Calculated properties

BiSeI (Pnma, no. 62), on the r2SCAN+rVV10 structure by an optimally tuned hybrid with spin-orbit coupling → calculated bandgap 1.65 eV [experiment: band gap = 1.32 eV (SbSI type)]
half-Heusler LuPtBi (F-43m) by optB88-vdW → lattice constant a 6.668 Å [experiment: a = 6.586 Å (295 K, powder X-ray diffraction refinement)]
Na2MgC2O6 (R-3, no. 148) by PBE+D3 → formation energy -1.94 eV/atom
Ga3SmK3B12S12I (P6322, no. 182) by optB88-vdW → lattice constant a 12.867 Å, length of lattice vector c 9.352 Å [experiment: a = 12.921, c = 9.318 Å (293 K, diffraction)]